Q: What does r2SCAN+rVV10 give for Sr$_{2}$CsCl$_{5}$ [I-4m2]?
A: The V/N is 36.4 Å³ per atom.

Q: What does r2SCAN+rVV10 give for RbScF4 [Cmcm]?
A: The shear modulus is 21 GPa and the Young's modulus (Y) is 55 GPa.

Task: estimate the a test of r2SCAN+rVV10's magnetic order (no splitting calculated) result for Rb2RuTaO6 [Imm2].
Answer: HSE06 mean altermagnetic band splitting 0.000 eV

Task: estimate the r2SCAN+rVV10 result for Ni$_{2}$K$_{3}$Br$_{4}$Cl$_{3}$ [Immm].
Answer: calculated minimum direct energy gap 1.98 eV

Task: estimate the DFT-r2SCAN result for PtMg$_{8}$Pr [P4/m] (remark: 4f moments left out).
Answer: total magnetic moment per atom 0.00 μB per atom

Q: What does r2SCAN+U give for FeCoF$_{6}$ [Imma]?
A: The ρ is 2.81 g cm⁻³ and the formation energy ΔE$_{cp}$ relative to the most competing phases is 32 meV atom⁻¹.

Task: estimate the DFT-PBE result for BaCd2P2 [I41/amd].
Answer: ρ 4.58 g cm⁻³, formation energy ΔE$_{cp}$ relative to the most competing phases 143 meV atom⁻¹ and cohesion energy 2.55 eV atom⁻¹

Task: estimate the HSE06+D3 result for GaSe [C2/m].
Answer: V/N 26.1 Å³ per atom
When GaSe (P63/mmc) is measured, the volume is 24.24 Å³/atom (diffraction).

Task: estimate the DFT-PBE result for BiPd$_{3}$Mg$_{5}$ [P6$_{3}$/mcm].
Answer: formation energy from the elements -0.41 eV atom⁻¹

Q: What does DFT-r2SCAN give for Be$_{2}$Rh$_{3}$Sr [P6/mmm]?
A: The total magnetic moment per atom is 0.00 μB per atom.

Q: What does DFT-r2SCAN give for NbRb$_{2}$Cl$_{6}$ [I4/mmm]?
A: The total magnetic moment per atom is 0.00 μB per atom.

Q: What does DFT-r2SCAN give for In$_{4}$Pt$_{2}$Y$_{3}$La$_{2}$ [Pbam]?
A: The V/N is 26.0 Å³ per atom.